WC predicts that Al2GaN3 in I4/mmm has a directional harmonic mean hole mass ⟨1/m_h*⟩⁻¹ of 0.695 mₑ.
HSE06 gives NaScPBr in R3m a theoretical minimum direct band gap of 3.197 eV.
LDA gives B2 cesium bromide ((110) biaxial strain, ε = -1.2%) a lowest optical phonon frequency at Γ (imaginary shown as negative) of 82.50 1/cm.
r2SCAN predicts that an isolated sheet of HfSnS2Se2 (uniaxial ΔL/L_0 = -1% along the in-plane direction orthogonal to a shortest lattice vector) has a strain energy E_s of 0.833 meV/atom and a uniaxial stress as force per unit width (positive for tension) of -0.614 N/m.
r2SCAN gives KBiTe2 in R-3m an average volume per atom of 37.2 Å³/atom.
SevenNet-l3i5 (machine-learned potential) gives manganese disilicide in I4/mmm (remark: doubtful: it relaxed to a cell whose proportions differ from the given one's by over 8%; without LO-TO splitting) a highest optical phonon frequency at Γ of 513 1/cm.
PBE gives MgZn3O4 in R-3m a bulk modulus B of 161 GPa.
Experiment gives unstrained LuGa3 (Pm-3m) a band gap of 0 eV (a metal, no gap). WC predicts that L12 LuGa3 (uniaxially strained by +4.5% along [111], zero transverse strain) has a theoretical band gap of 0.00 eV.
LDA predicts that Zr2HfTiO8 in P1 ((100) biaxial strain, ε = -0.5%) has an average volume per atom of 10.8 Å³/atom.
PBE gives NiCu2 in I4/mmm a calculated density of 8.909 g/cm3, an average nearest-neighbor distance of 2.519 Å, a lattice parameter a of 2.536 Å, a lattice constant c of 10.77 Å and a mean distance d_avg of the 12 nearest atoms from the Ni site of 2.525 Å.
LDA predicts that MgEu in Pm-3m has a theoretical band gap of 0.00 eV.
As measured, unstrained Zr2Ni (I4/mcm) has a volume of 18.32 Å³/atom (diffraction). EAM (force field) gives CuAl2-type Zr2Ni ([100] axis strained uniaxially by -1.5%) an average volume per atom of 17.8 Å³/atom.